Simulation summary

formula  symmetry  system  functional  mean atomic volume [A^3/atom]  experimental value
C4H6N4O3Se2  P-1  -0.8% biaxial strain in the (100) plane  r2SCAN+D3(BJ)  11.0  -
monoclinic benzene (C6H6)  P21/c  P = 2 GPa  LDA  7.5  C6H6 (P21/c) at ambient pressure: volume 8.31 Å³/atom (120 K, diffraction)
N4NbRu2V  P3m1  -  PBEsol  9.7  -
delta′-NbN  P63/mmc  -  r2SCAN-L  10.7  volume 10.55 Å³/atom (diffraction)
Hf2SSe5Sn  P3m1  -  r2SCAN+D3(BJ)  25.0  -
Co5Cr2Ni  I4/mmm  -  r2SCAN  11.4  -
AsCdCuGe2P3  P1  -  MACE-MPA-0 (machine-learned potential)  21.8  -
Na2CdMnCl6  R3  -  LDA  21.8  -
MoNb2O8  Cmm2  uniaxial strain ∥ [010]: -3.6%  WC  13.7  -
MnPt5  Amm2  -  PET-OMat-S (machine-learned potential)  15.4  -
Ca2GeO6Sn  I4/m  -  MACE-MPA-0 (machine-learned potential)  11.9  -
VTi2Si3C6  P3m1  -  PBEsol  11.3  -
C14H6Mn2O6  P-1  -  rVV10  11.6  volume 12.14 Å³/atom (150 K, diffraction)
Hf2N4VZr  Pmmm  -  r2SCAN  11.3  -
C4SiTa2Ti  P3m1  ordered P3m1 structure with 10% unlike-atom pairs  MACE-MPA-0 (machine-learned potential)  12.9  -
PuZn2  Fd-3m  -  MACE-MPA-0 (machine-learned potential)  19.1  volume 19.47 Å³/atom (diffraction)